DFT results

compound; symmetry; method; remark; result; measured
AlTa₂O₆; P4₂/mnm, tetragonal; r²SCAN0; -; ΔH_f -3.1 eV atom⁻¹; -
Re₂N; P6₃/mmc, hexagonal; r2SCAN meta-GGA; -; "shear elastic modulus 210 GPa; Young's modulus 540 GPa"; -
byströmite (MgSb₂O₆); -; HSE06 hybrid DFT; -; "calculated minimum direct band gap 3.30 eV; calculated E_gap with SO coupling 3.31 eV; crystal density 6.02 g/cm³; ΔE vs. competing phases -141 meV per atom"; optical gap 4.05 eV (the middle of three measurements from 3.86 to 4.3 eV, at an unstated temperature), optical gap 4.3 eV (powder, optical), density 5.99 g/cm³ (byströmite, calculated from X-ray cell)
spinel ZnCr2S4; Fd-3m; r2SCAN meta-GGA; -; K_0 96 GPa; bulk modulus 96 GPa (300 K, synchrotron powder XRD in a diamond anvil cell with helium)
MgMoN2; P63/mmc; r²SCAN+rVV10; -; ΔH_f -1.1 eV atom⁻¹; -
Mn₃MoO₆; R3̄, rhombohedral; r²SCAN+U; -; calculated energy gap 0.8 eV; -
Ca₂FeCrO₅; Pnma, orthorhombic; r²SCAN+U; -; K_0 144 GPa; -
BaBi₃; Pm3̄m, cubic; r²SCAN+rVV10; -; "crystal density 9.49 g/cm³; ΔE vs. competing phases 48 meV per atom; cohesive energy of the solid 3.01 eV atom⁻¹; DOS at E_F 0.51 per eV per atom"; -
MgCN2; R-3m; r²SCAN with independent particles and HSE06's gap, at long wavelengths; -; "IPA birefringence Δn(0) in the static limit 0.701; zero-frequency IPA refractive index n(0) 1.88"; -
Ba5In4Te4S7; Imm2; AMSET without the carriers' screening of phonons (r²SCAN's bands fitted to HSE06's, with spin-orbit coupling); -; "AMSET-calculated electron mobility μ_e at 600 K 31 cm²/(V s); peak n-type thermoelectric power factor S²σ at 600 K from AMSET 2.2 μW/(cm K²); thermoelectric power from AMSET for 10¹⁹ electrons/cm³ at 600 K -213 μV/K; maximum figure of merit zT under electron doping at 600 K using an assumed lattice thermal conductivity 0.12; electron mobility μ_e at 600 K along the second-highest-mobility axis (AMSET) 18 cm²/(V s); electron POP scattering rate at 600 K (undoped crystal) 203.8 per ps"; -
Fe₅CoGa₂; Pbam, orthorhombic; r2SCAN meta-GGA; -; K_0 163 GPa; -
K₂Hg₃Ge₂Se₈; Aea2, orthorhombic; r2SCAN meta-GGA; -; "shear elastic modulus 9 GPa; Young's modulus 23 GPa"; -
ZrGe₂O₆; P3̄1m, trigonal; r²SCAN+rVV10; -; magnetic moment per atom 0.0 μB/atom; -
BaCu₂Ga; R3̄m, rhombohedral; anisotropic Eliashberg theory in r²SCAN; -; T_c (anisotropic Eliashberg, r2SCAN) 1.0 K; -
eta2-CuAl; -; r2SCAN meta-GGA; -; ΔH_f -0.2 eV atom⁻¹; formation enthalpy -9.8 kcal/mol, or -0.212 eV/atom (298 K)
Ti3TaN2; Cmcm; r²SCAN, for the best-conducting or the mean polarisation; above a zero of ε1 at 1.48 eV that is too damped to count; first plasmon energy E_p (best-conducting or mean polarisation) 14.94 eV; -